| Crystal | Symmetry | Case | Theory | Remark | Result | experiment |
|---|---|---|---|---|---|---|
| ordered Na₀.₅Li₀.₅VS₂ | P-3m1, no. 164 | - | PET-OMAD-S (machine-learned potential) | without LO-TO splitting | highest optical phonon frequency at Γ 451 cm⁻¹ | - |
| MgY₂Ag | Ima2, no. 46 | - | PET-OMAD-S (machine-learned potential) | doubtful: it relaxed to a cell whose proportions differ from the given one's by over 8% | average volume per atom 24.6 Å³ per atom | - |
| Tl2BiO5 | C2/c | - | r2SCAN | - | mean bond length between the Tl site and its 6 nearest neighbours 2.327 Å | - |
| ZnGeP₂ | Aem2, no. 39 | - | PET-OMat-S (machine-learned potential) | - | average volume per atom 20.6 Å³ per atom | ZnGeP2 (I-42d): volume = 20.05 Å³/atom (diffraction) |
| C3H5N9 | P-1 | -1.5% biaxial strain in the (001) plane | HSE06+D3 | - | lattice parameter along the a axis 4.814 Å; b-axis lattice constant 5.792 Å; lattice constant c 12.30 Å; mass density 1.686 g/cm3; average nearest-neighbor distance 1.186 Å; shortest N nearest-neighbour distance 1.018 Å | - |
| SrGaAlSe₄ | P4/nbm, no. 125 | - | SG4 | - | formation energy from the elements -1.11 eV/atom | - |
| MgMnSi | P4/nmm | -1.2% uniaxial strain along [001] | PET-OMat-S (machine-learned potential) | - | strain energy 0.983 meV per atom; uniaxial stress (tension positive) -1.664 GPa | - |
| YScOS₂ | P4/nmm, no. 129 | - | MS0 | - | formation energy from the elements -2.69 eV/atom | - |
| MgAgInSe₂S | P1, no. 1 | - | r2SCAN | - | average volume per atom 26.2 Å³ per atom | - |
| Fe2Pt3Pd2 | C2/m | on the lattice of Fe2Pt3Ni2 | PBEsol+DMFT | - | largest paramagnetic-state d-shell local moment at long times 2.412 Bohr magnetons; maximum equal-time d-shell moment 2.704 Bohr magnetons | - |
| Sc₃S₄ | Cmmm, no. 65 | - | LDA | - | bulk elastic modulus 88 GPa | - |
| Y4CuZn | P4/mmm | on the lattice of Y4AgZn | OFR2 | - | DOS within ~0.2 eV of E_F 1.269 states/eV per atom | - |
| PtAu₂Cu₄ | Cmmm, no. 65 | - | PBEsol | doubtful | lattice parameter along the a axis 3.473 Å; b-axis lattice constant 20.59 Å | - |
| TiAlMo₅ | Fmm2, no. 42 | - | rev-vdW-DF2 | - | DOS within ~0.2 eV of E_F 0.731 states/eV per atom | - |
| H₂Ca₂O₃ | P-3m1, no. 164 | - | GLLB-SC | doubtful | reciprocal of the direction-averaged inverse hole effective mass 2.086 mₑ | - |
| Fe₁₁Si | Cmmm, no. 65 | - | SevenNet-0 (machine-learned potential) | - | G_Hill 54.58 GPa; Young's modulus (Voigt–Reuss–Hill average) 146.2 GPa; Poisson's ratio ν_H in the Hill approximation 0.340; v_L (polycrystal) 5.410 km/s; speed of sound (shear waves, polycrystal) 2.666 km/s; θ_D from the mean sound velocity 393.9 K | - |